Calculated properties

orthorhombic NaRuO₃ (space group #63) by DFT (r2SCAN) → computed Eg 0.1 eV
CuTa3S6 (space group P6322) by DFT (r2SCAN) → computed Eg 0.0 eV
monoclinic Tl₂Hg₃S₄ (space group #5) by hybrid DFT (HSE06) → computed Eg 1.5 eV [experimental value: Tl2Hg3S4 (C2/c): optical gap 2.05 eV (at an unstated temperature)]
hexagonal Sc₂(SeO₃)₃ (space group #176) by hybrid DFT (HSE06) → computed Eg 5.8 eV